Cs1 H2 Si1 (C2) by PET-OMAD-S (machine-learned potential) -> formation energy -0.17 eV/atom
C4 Hf1 Si1 Ti2 (P3m1), (0001)-plane biaxial strain: +1.6% by GGA-PBEsol (remark: doubtful) -> mean electronic relative permittivity 18.21, long-wavelength refractive index (mean over directions) 4.267
CuAuSn intermetallic (R-3m) by GGA-PBEsol (remark: without LO-TO splitting) -> highest zone-center phonon 200 cm-1
B2NP (P-4m2), +1.2% biaxial strain in the (110) plane by r²SCAN -> energy relative to the unstrained cell 4.098 meV/atom, mean in-plane stress, positive in tension 6.546 GPa
ThOsH6 (thorium osmium hydride) (R-3m) by HISS -> calculated band gap 3.76 eV
RuIr5 intermetallic (Cmmm), (001)-plane biaxial strain: +1% by SevenNet-l3i5 (machine-learned potential) (remark: without LO-TO splitting) -> highest zone-center phonon 220 cm-1
Sc2ZnO4 (R3m) by GGA-PBEsol -> volume 12.1 Å³/atom
RhCu3 intermetallic (Pmmm) by HSE -> calculated band gap 0.00 eV
Ti2PtPdGa2 intermetallic (P-6m2) by HSE -> density of states within about 0.2 eV of the Fermi level 0.409 states/eV per atom
YCu4Ag intermetallic (F-43m) by PET-OMat-S (machine-learned potential) (remark: without LO-TO splitting) -> highest zone-center phonon 266 cm-1
Ag1 O4 P1 Zn1 (I-4) by HSE -> elastic Debye temperature 305.4 K
3R-AgAlO2, (0001)-plane biaxial strain: -1.6% by HSE -> calculated band gap 2.80 eV [observed: unstrained AgAlO2 (R-3m): optical gap 3.6 eV (powder, diffuse reflectance)]